{"formula": "GeSnSTe", "sg": "P4/mmm", "case": "at 3 GPa", "xc": "r²SCAN", "volume [Å³ per atom]": 24.6}
{"formula": "aluminium antimonate (AlSbO4)", "sg": "P3121, trigonal", "xc": "PET-OMat-S+D3(BJ) (machine-learned potential)", "volume [Å³ per atom]": 15.1}
{"formula": "Lu2In3Sn3", "sg": "Pmm2, orthorhombic", "xc": "WC", "volume [Å³ per atom]": 24.1}
{"formula": "Li3Au", "sg": "Fm-3m, cubic", "xc": "WC", "volume [Å³ per atom]": 15.0, "experiment": "volume 15.64 Å³/atom (diffraction)"}
{"formula": "BiSbTe3", "sg": "C2/m, monoclinic", "case": "ordered, space group C2/m, 67% unlike pairs", "xc": "PBE+D3(BJ)", "volume [Å³ per atom]": 32.4}
{"formula": "ordered In0.75Ga0.25P0.5As0.5", "sg": "Cm, monoclinic", "case": "-0.5% [010] uniaxial strain", "xc": "MACE-MPA-0 (machine-learned potential)", "volume [Å³ per atom]": 26.6}
{"formula": "Hf3SiO8", "sg": "Immm, orthorhombic", "case": "-1.5% biaxial strain parallel to (100)", "xc": "GGA-PBEsol", "volume [Å³ per atom]": 10.9}
{"formula": "YAgSTe", "sg": "Pmm2, orthorhombic", "case": "+2% biaxial strain parallel to (001)", "xc": "PET-OMat-S+D3(BJ) (machine-learned potential)", "volume [Å³ per atom]": 25.0}
{"formula": "CoNiSi4", "sg": "R-3m, rhombohedral", "case": "+0.75% [11-20] uniaxial strain", "xc": "GGA-PBE", "volume [Å³ per atom]": 13.0}
{"formula": "IrCuAl4", "sg": "P4/mmm, tetragonal", "xc": "MACE-MPA-0 (machine-learned potential)", "volume [Å³ per atom]": 16.7}
{"formula": "CdZn2SSe2", "sg": "P3m1, trigonal", "xc": "LDA", "volume [Å³ per atom]": 22.8}
{"formula": "cubic mercuric telluride", "sg": "F-43m, cubic", "xc": "LDA", "volume [Å³ per atom]": 33.9, "experiment": "volume 33.85 Å³/atom (diffraction)"}
{"formula": "Gd2CdO2Se2", "sg": "P42/nmc, tetragonal", "xc": "PBE+U", "volume [Å³ per atom]": 21.0}
{"formula": "Ti2NbVO8", "sg": "C2/m, monoclinic", "case": "at 6 gigapascals", "xc": "GGA-PBE", "volume [Å³ per atom]": 10.6}
{"formula": "4H-elemental silicon", "case": "+1% biaxial strain parallel to (11-20)", "xc": "GFN1-xTB (tight binding)", "volume [Å³ per atom]": 22.3, "experiment": "unstrained Si (Fd-3m): volume 20.02 Å³/atom (298 K, diffraction)"}
{"formula": "dibarium silicide (Ba2Si)", "sg": "Fm-3m, cubic", "case": "+1.5% biaxial strain parallel to (001)", "xc": "rSCAN", "volume [Å³ per atom]": 44.2}